Calculated properties

Sm-type metallic lithium, (0001) slab, thickness t = 22.3 Å / GGA-PBEsol / vacuum work function 3.30 eV; vs expt.: Li (Im-3m): work function = 2.93 eV
CdSn2As2 [R-3m] / r²SCAN / DOS within ~0.4 eV of E_F 0.273 states/eV per atom
Hf4SnAsN2 [No. 187], v_Hf[0] (site 2 of 2), 32-site supercell, all Δμ = 0 relative to the elemental phases / GGA-PBEsol (remark: doubtful) / E_f 2.11 eV
Cr8C5P3 [No. 5] / mBEEF (remark: doubtful: it includes the strain energy of another functional's geometry) / energy of mixing ΔE_mix (reference states: CrP and CrC, both in space group Cmcm) 133.1 meV/atom
Ni3AuBi8 [No. 148], (0001) slab, thickness t = 11.2 Å / HSE (remark: doubtful: it includes the strain energy of another functional's geometry) / surface energy 0.79 J m⁻²
Mg4RhAg3 [No. 123] / r2SCAN+rVV10 / DOS within ~0.4 eV of E_F 0.281 states/eV per atom
YFePdSi2 [No. 119], (100) slab, thickness t = 11.8 Å / HISS / DOS within ~0.2 eV of E_F 0.307 states/eV per atom / spin polarization P close to the Fermi level 23.05 % / maximum local spin moment 2.762 μB
BaCa2MgSe4 [Cmcm], I substituting for Se (next to 4 Ca), 1 in 16 / HSE / calculated max. energy gap near E_F 2.765 eV / calculated occupied-unoccupied gap 0.000 eV
Sc7AlN8 [P2/m], neutral Sc vacancy (site 2 of 5), 32-atom cell / HSE (remark: doubtful: the moment doesn't fit the electron count, so bands are partly filled on this k-mesh) / calculated max. energy gap near E_F 0.887 eV / calculated occupied-unoccupied gap 0.000 eV / cell spin magnetic moment 2.497 μB / maximum local spin moment 0.283 μB
Zr2VCN2 [No. 44] / MACE-MPA-0 (machine-learned potential) / bulk modulus B_0 224 GPa
LiFeW2O8 [No. 15], v_O[0] (site 3 of 4), calculated in a cell of 48 atoms / HSE (remark: not the ground state) / calculated max. energy gap near E_F 1.029 eV / calculated occupied-unoccupied gap 0.549 eV / cell spin magnetic moment 18 μB / maximum local spin moment 4.171 μB
Mg2La3Au3Sn [No. 38], (010) slab, thickness t = 13.1 Å / MACE-MPA-0 (machine-learned potential) / surface energy 0.93 J m⁻²